First-principles data

PBE0@PBE gives a BAl2P2As(100) slab (Imm2) (thickness t = 7.3 Å) a CBM depth below vacuum of 4.0 eV.

DFT-PBEsol gives K4BrCl3 (Pm-3m) a crystallographic density D_x of 2.244 g cm⁻³, an avg. NN distance r_NN of 3.165 Å, an a-axis lattice constant of 6.330 Å, a mean nearest-neighbour (NN) distance of chlorine for a coordination number of 6 of 3.165 Å and a mean nearest-neighbour (NN) distance of bromine for a coordination number of 6 of 3.165 Å.

HSE06@PBE predicts that ZnGaPS (R3m) has a theoretical band gap of 2.8 eV.

SCAN predicts that a sheet of Sn4Se5S3 (Cm) (1-layer) (remark: doubtful) has a CBM depth below vacuum of 5.4 eV.

DFT-r2SCAN gives Se substituting for Sb (next to 2 Ga and 2 In) in In2GaSb3 (Cm) (1 in 15) an a-axis lattice constant of 7.834 Å, a lattice parameter b of 13.59 Å, a c-axis lattice parameter of 4.550 Å, an average distance from the impurity site to the 4 nearest atoms of 2.738 Å and a ΔV_atom/V_atom of 0.207 %.

DFT (LDA) predicts that GeSi5 (Imm2) has a theoretical band gap of 0.5 eV.

DFT-PBE gives a V_N⁰ center in B1 HfN (32 atoms per supercell) an electronic density of states near the Fermi level (within about 0.4 eV) of 0.315 states/eV per atom.

HSE03 gives a H_i⁰ center in NaYbS2 (R-3m) (28 atoms per supercell) (remark: 4f levels left out; 4f moments left out) a theoretical maximum bandgap in the neighbourhood of the Fermi energy of 1.190 eV, a theoretical ε(lowest unoccupied) − ε(highest occupied) of 1.186 eV, a net spin magnetic moment per cell of 1 Bohr magnetons and a maximum local spin moment of 0.204 Bohr magnetons. Measurements on undoped NaYbS2 (R-3m) find a band gap of 2.7 eV (optical absorption).

DFT-PBEsol gives a PtPdGeSi(100) slab (Pmn2_1) (thickness t = 5.4 Å) an avg. NN distance r_NN of 2.409 Å, an extent of the slab's atomic coordinates along the surface normal of 3.593 Å and a minimum interatomic distance of 2.363 Å.

DFT-PBEsol predicts that a cubic Mg2Sn(110) slab (thickness t = 7.1 Å) has a theoretical band gap of 0.0 eV. When bulk Mg2Sn (antifluorite, Fm-3m) is measured, the band gap is 0.33 eV (0 K).

DFT (LDA) predicts that a sheet of SbNbSe4 (P2/m) (1 layer) has an E_vac − E_F of 5.6 eV.

DFT-PBE predicts that a GeTiO4(100) slab (Cmmm) (thickness t = 16.2 Å) has a CBM depth below vacuum of 6.3 eV.

DFT-PBE gives a BaSrNF(11-20) slab (R3m) (thickness t = 3.8 Å) a surface energy of 0.5 J m⁻².

DFT-PBEsol predicts that Cd substituting for V in CuVSSe (Pmm2) (25% Cd) has an electronic density of states near the Fermi level (within about 0.4 eV) of 0.403 states/eV per atom, a spin polarization near E_F of 94.48 %, a net spin magnetic moment per cell of 5 Bohr magnetons and a maximum local spin moment of 1.889 Bohr magnetons.

MACE-MPA-0 (machine-learned potential) predicts that a Cd2SeTe(11-20) slab (P3m1) (thickness t = 4.4 Å) has a surface energy of 0.1 J m⁻².

DFT-PBEsol predicts that a MnCoP(010) slab (Pnma) (thickness t = 5.1 Å) (remark: doubtful) has an electronic density of states near the Fermi level (within about 0.2 eV) of 0.614 states/eV per atom and a spin polarization near E_F of -9.72 %.

DFT-r2SCAN predicts that Pt2Pd2GeSi3 (Pm) has an electronic density of states near the Fermi level (within about 0.4 eV) of 0.245 states/eV per atom.

DFT-PBEsol gives YSc2In2N5 (C2/m) a harmonic mean of the directional hole effective masses of 0.657 m0, an arithmetic mean of the Voigt and Reuss shear moduli of 109.0 GPa, a VRH Young's modulus of 273.5 GPa, a Hill-averaged Poisson ratio of 0.254 and a polycrystalline longitudinal sound velocity of 7.168 km s⁻¹.

DFT-r2SCAN gives a Be2GaTi3(10-10) slab (P-3m1) (thickness t = 3.7 Å) (remark: doubtful: it includes the strain energy of another functional's geometry) a surface energy of 2.4 J m⁻².

DFT-PBE gives As substituting for P (next to 2 Mo and 4 W) in TaWMo2P4 (Pmm2) (under -0.8% of biaxial strain in the (001) plane (on the ordered crystal's own axes), 12.5% As) an a-axis lattice constant of 3.201 Å, a lattice parameter b of 3.234 Å, a c-axis lattice parameter of 11.54 Å, an average distance from the impurity site to the 6 nearest atoms of 2.516 Å and a ΔV_atom/V_atom of 1.115 %.

PBE+D3 predicts that a HgZnSeTe(11-20) slab (R3m) (thickness t = 6.5 Å) has a theoretical band gap of 1.0 eV.

DFT-PBEsol predicts that the (11-20) surface of TiSiC2 (P3m1) (6.5 Å film) has a VBM depth below vacuum of 4.3 eV.

DFT-r2SCAN predicts that ZrTiN (Cmmm) has an electronic density of states near the Fermi level (within about 0.4 eV) of 0.506 states/eV per atom.

DFT-PBEsol predicts that a Ca2N(11-20) slab (R-3m) (thickness t = 3.6 Å) has an electronic density of states near the Fermi level (within about 0.2 eV) of 0.390 states/eV per atom.

HSE06@PBE gives a (110) film of CdSe (≈9 Å thick, Se → S substitution at the outermost Se sites) a VBM depth below vacuum of 6.4 eV.

DFT-PBEsol gives the (11-20) surface of HgZnSSe (R3m) (8.1 Å film) a CBM depth below vacuum of 4.5 eV.

WC predicts that a Ga_Nb⁰ center in GaNb4Se8 (F-43m) (26 atoms per supercell) has an electronic density of states near the Fermi level (within about 0.4 eV) of 0.454 states/eV per atom.

DFT-PBEsol predicts that a V_O⁰ center (4-fold site) in ScLaBiFeO6 (R3) (30 atoms per supercell) (remark: not the ground state) has a theoretical maximum bandgap in the neighbourhood of the Fermi energy of 0.325 eV and a theoretical ε(lowest unoccupied) − ε(highest occupied) of 0.040 eV.

HSE06@PBE predicts that MgZn5O6 (P3m1) has a theoretical maximum bandgap in the neighbourhood of the Fermi energy of 2.725 eV and a theoretical ε(lowest unoccupied) − ε(highest occupied) of 2.725 eV.

DFT (LDA) predicts that a Sc3InAlN5(110) slab (I4mm) (thickness t = 4.4 Å) has a CBM depth below vacuum of 3.3 eV.

PBE+D3(BJ) gives a sheet of AuBiAsCl (R3m) (N = 4 layers) (remark: doubtful) an E_vac − E_F of 4.9 eV.

DFT-PBEsol gives a V_Zr⁰ center (site 1 of 2) in HfZr3Ti2N6 (P-3m1) (48 atoms per supercell) an electronic density of states near the Fermi level (within about 0.4 eV) of 0.328 states/eV per atom.